Computed values

Formula  Symmetry  Case  Theory  Result  measured
In3Ga2P4As  R3m  at 8 GPa  DFT (PBEsol)  cell volume per atom 21.7 Å³/atom  -
ZrMn6Ge6  P6/mmm  -  DFT (PBE)  largest atomic spin magnetic moment 2.140 Bohr magnetons  ordered moment 2.06 μB (for Mn, 300 K, neutron powder diffraction)